Computed values

Au$_{2}$Ca$_{8}$N$_{3}$ [C2/m, No. 12]; DFT-r2SCAN; bulk modulus B 47 GPa
ScSiSe$_{3}$ [R$\bar{3}$, No. 148]; r2SCAN+rVV10; bulk modulus B 32 GPa
quadruple perovskite Fe$_{4}$Cu$_{3}$LaO$_{12}$; r2SCAN+U; bulk modulus B 206 GPa; vs observed: bulk modulus = 133 GPa (volume against hydrostatic pressure)
PtNa$_{3}$H$_{4}$ [Cmcm, No. 63]; DFT-r2SCAN; bulk modulus B 26 GPa